Calculated properties

Task: estimate the PET-OMAD-S (machine-learned potential) result for Cd3PbS4 [#221].
Answer: bulk modulus 67 GPa

Q: What does LDA give for BN [#187]?
A: The mean atomic volume is 9 Å^3/atom.
In experiments on BN (F-43m), the volume is 5.91 Å³/atom (diffraction).

Task: estimate the HSE06 result for CsKTeCl6 [F-43m] (+4.5% biaxial strain in the (111) plane, other dimensions held).
Answer: computed band-gap energy 3.6 eV

Task: estimate the LDA result for Au2Cu [#194] (remark: doubtful: it includes the strain energy of another functional's geometry).
Answer: enthalpy of formation 0.0 eV atom⁻¹

Task: estimate the PBEsol result for cubic perovskite CsCdF3 [#221] (-2% isotropic strain within the (001) plane) (remark: doubtful).
Answer: harmonic average of the effective mass of holes over crystal directions 0.978 mₑ

Task: estimate the WC result for Cu3Ge [#221].
Answer: computed band-gap energy 0.0 eV

Task: estimate the r2SCAN result for ScGaAl2N4 [Pm] (+4.5% biaxial strain in the (010) plane).
Answer: E_strain 51.83 meV/atom and ⟨σ_∥⟩ (tension positive) 15.42 GPa

Q: What does r2SCAN give for C40 TaSi2 (uniaxial [1-100] strain of -1.5%)?
A: The computed band-gap energy is 0.0 eV.
In experiments on unstrained TaSi2 (P6422), the band gap is 0 eV (a metal, no gap).

Task: estimate the AM05 result for Ti3Mo3Al2C4 [#164] (8 GPa) (remark: doubtful: the average over energy may be far from the value at the Fermi level itself, and can even change the other way).
Answer: density of states within about 0.4 eV of the Fermi energy 0.434 states/eV per atom

Q: What does PBE give for ordered Sc0.5Al0.5N [#166]?
A: The harmonic average of the effective mass of holes over crystal directions is 0.488 mₑ.

Q: What does PBEsol give for ordered HgSe0.2Te0.8 [#8]?
A: The a is 15.11 Å, the unit-cell edge length b is 4.566 Å, the lattice constant c is 11.15 Å, the theoretical density is 7.913 g cm⁻³, the mean distance to the closest neighbouring atom is 2.758 Å and the conventional unit-cell parameter β is 119.7 degrees.

Q: What does rVV10 give for ReTe2 [#205]?
A: The enthalpy of formation is 0.3 eV atom⁻¹.